First-principles data

Calculations on neutral germanium on the magnesium site (site 2 of 2) in Mg2GeSiN4 (Pc) (32-site supercell) with DFT (PBE) yield a calculated widest DOS gap near the Fermi level E_F of 1.706 eV and a calculated gap between the highest occupied and lowest unoccupied levels of 1.706 eV.

With revPBE, we obtain for ScInN2 (P3m1) a calculated widest DOS gap near the Fermi level E_F of 1.574 eV and a calculated gap between the highest occupied and lowest unoccupied levels of 1.574 eV.

Calculations on a neutral In vacancy in InGa2AlO6 (R3) (40-atom cell) with DFT (PBEsol) yield a calculated widest DOS gap near the Fermi level E_F of 2.422 eV and a calculated gap between the highest occupied and lowest unoccupied levels of 0.000 eV.

With HSE06@PBE, we obtain for BaZrO3 (Cmmm) (biaxially strained by +0.8% in the (110) plane) a calculated widest DOS gap near the Fermi level E_F of 4.892 eV and a calculated gap between the highest occupied and lowest unoccupied levels of 4.892 eV. Experimentally, unstrained BaZrO3 (cubic perovskite, Pm-3m) has a band gap of 5.3 eV.

Calculations on a neutral N vacancy (next to 3 Al and 1 Ga) in InGaAl2N4 (Pm) (32-atom cell) with DFT (r2SCAN) yield a calculated widest DOS gap near the Fermi level E_F of 2.536 eV and a calculated gap between the highest occupied and lowest unoccupied levels of 0.000 eV.

Calculations on AlSb (P3m1) with HSEsol yield a calculated widest DOS gap near the Fermi level E_F of 1.692 eV and a calculated gap between the highest occupied and lowest unoccupied levels of 1.692 eV. Measurements on AlSb (F-43m) find a band gap of 1.62 eV (300 K).

With HSE06@PBE, we obtain for neutral indium on the aluminum site in In2GaAlN4 (I-4) (32-atom supercell at +1.5% (001) epitaxial strain) a calculated widest DOS gap near the Fermi level E_F of 1.700 eV and a calculated gap between the highest occupied and lowest unoccupied levels of 1.700 eV.

With hybrid DFT (HSE06), we obtain for Bi substituting for Si (site 5 of 5) in GeSi5N8 (Pm) (1 in 15) a calculated widest DOS gap near the Fermi level E_F of 1.871 eV, a calculated gap between the highest occupied and lowest unoccupied levels of 1.250 eV, a total magnetic moment per cell of 1 Bohr magnetons and a largest atomic spin magnetic moment of 0.188 Bohr magnetons.

Calculations on neutral germanium on the tin site in GeSnO4 (Cmmm) (24-site supercell) with DFT (LDA) yield a calculated widest DOS gap near the Fermi level E_F of 0.964 eV and a calculated gap between the highest occupied and lowest unoccupied levels of 0.964 eV.

With DFT (r2SCAN), we obtain for calcite-type NiCO3 (remark: doubtful: two programs disagree under PBEsol) a calculated widest DOS gap near the Fermi level E_F of 2.983 eV and a calculated gap between the highest occupied and lowest unoccupied levels of 2.983 eV.

With r²SCAN+rVV10, we obtain for a neutral vacant germanium site (6-fold site) in Ge2SiN4 (R3m) (28-site supercell) a calculated widest DOS gap near the Fermi level E_F of 0.644 eV and a calculated gap between the highest occupied and lowest unoccupied levels of 0.000 eV.

Calculations on neutral interstitial magnesium in InGaMgO4 (R3m) (28-site supercell) with DFT (PBEsol) yield a calculated widest DOS gap near the Fermi level E_F of 1.759 eV and a calculated gap between the highest occupied and lowest unoccupied levels of 0.000 eV.

With hybrid DFT (HSE06), we obtain for Ge substituting for Si in Mg2SnSiO6 (R3) (1 in 7) a calculated widest DOS gap near the Fermi level E_F of 5.420 eV and a calculated gap between the highest occupied and lowest unoccupied levels of 5.420 eV.

Calculations on InGa3S4 (P3m1) with hybrid DFT (HSE06) yield a calculated widest DOS gap near the Fermi level E_F of 2.105 eV and a calculated gap between the highest occupied and lowest unoccupied levels of 2.105 eV.

Calculations on InGaN2 (P3m1) with PBEsol+D3 (remark: doubtful) yield a calculated widest DOS gap near the Fermi level E_F of 0.434 eV. In experiments on In0.5Ga0.5N (alloy, wurtzite, P63mc), the band gap is 1.75 eV (film, 295 K, optical absorption).

Calculations on a bismuth atom occupying a zirconium lattice site in ZrO2 (Ccce) (+2% biaxial strain in the (110) plane, 1/8 doping) with hybrid DFT (HSE06) yield a calculated widest DOS gap near the Fermi level E_F of 3.505 eV, a calculated gap between the highest occupied and lowest unoccupied levels of 1.069 eV, a total magnetic moment per cell of 1 Bohr magnetons and a largest atomic spin magnetic moment of 0.204 Bohr magnetons. In experiments on ZrO2 (phase not stated), the band gap is 5.8 eV (gate oxide).